Simulation summary

Hg4Mg2SeTe5 (Cm); PET-MAD-S 1.6 (machine-learned potential) (remark: without LO-TO splitting); highest Γ-point phonon frequency: 265 cm⁻¹
rhombohedral At2 F1 La1 (No. 160); vdW-DF2 (remark: without LO-TO splitting); highest Γ-point phonon frequency: 219 cm⁻¹
tetragonal Hf2 V1 W3 (No. 123); MACE-MPA-0 (machine-learned potential) (remark: without LO-TO splitting); highest Γ-point phonon frequency: 210 cm⁻¹
orthorhombic C1 O2 (No. 60), biaxially strained by -0.75% in the (100) plane; rVV10 (remark: without LO-TO splitting); highest Γ-point phonon frequency: 2308 cm⁻¹ [experiment: C1 O2 (alpha-C1 O2 (cubic), Pa-3): highest zone-centre phonon = 2344 cm⁻¹ (film, 65 K, infrared transmission spectroscopy)]
tetragonal Hf6 Rh1 Ru1 (No. 139); PET-OMat-S (machine-learned potential) (remark: without LO-TO splitting); highest Γ-point phonon frequency: 154 cm⁻¹
Ir4Ru5 (I4/mmm); PET-OMat-S (machine-learned potential) (remark: without LO-TO splitting); highest Γ-point phonon frequency: 217 cm⁻¹
BaPt3B (P4mm); PET-OMat-S (machine-learned potential) (remark: without LO-TO splitting); highest Γ-point phonon frequency: 471 cm⁻¹
CaZrPI (R3m); MACE-MPA-0 (machine-learned potential) (remark: without LO-TO splitting); highest Γ-point phonon frequency: 297 cm⁻¹
cubic Cs2 I6 Se1 (No. 225); r²SCAN+D3(BJ)-ATM (remark: without LO-TO splitting); highest Γ-point phonon frequency: 177 cm⁻¹
rhombohedral C4 Cl3 Co1 Ge1 O4 (No. 146), under 1.5 GPa pressure; SevenNet-l3i5+D3(BJ) (machine-learned potential) (remark: without LO-TO splitting); highest Γ-point phonon frequency: 2111 cm⁻¹
tetragonal Ag1 Cu1 Hg5 (No. 107); DFT-PBEsol (remark: without LO-TO splitting); highest Γ-point phonon frequency: 141 cm⁻¹
cubic Al1 Re4 W1 (No. 216); DFT-PBEsol (remark: without LO-TO splitting); highest Γ-point phonon frequency: 300 cm⁻¹